Calculated properties

crystal  space group  measured  theory  vibrationally corrected r²SCAN volume at 300 K [Å³ per atom]
BeB2S4  I-42m  -  r2SCAN, at 300 K with vibrations  14.15
LaRhSi3  I4mm  -  r2SCAN, at 300 K with vibrations  18.20
Ta8Ni8GeSi7  Pm  -  r2SCAN, at 300 K with vibrations  13.44
rock salt SrS  Fm-3m, No. 225  volume 27.27 Å³/atom (diffraction)  r2SCAN, at 300 K with vibrations  27.96
orthorhombic TaNiSi  Pnma, No. 62  -  r2SCAN, at 300 K with vibrations  13.35
orthorhombic K2LiGaBi2  Ibam, No. 72  -  r2SCAN+rVV10, at 300 K with vibrations  32.06
monoclinic Nd2MgPtO6  P21/c, No. 14  -  r2SCAN, at 300 K with vibrations  12.32
monoclinic LaTaO4  C2/c, No. 15  LaTaO4 (Cmc21): volume 13.70 Å³/atom (diffraction)  r2SCAN, at 300 K with vibrations  13.98
hexagonal ScHfAl3C4  P63mc, No. 186  -  r2SCAN, at 300 K with vibrations  11.95
cubic perovskite RbPaO3  -  -  r2SCAN, at 300 K with vibrations  16.93
B3 BeSe  -  -  r2SCAN, at 300 K with vibrations  17.41
K3BaSbTe  Pmma  -  r2SCAN+rVV10, at 300 K with vibrations  38.59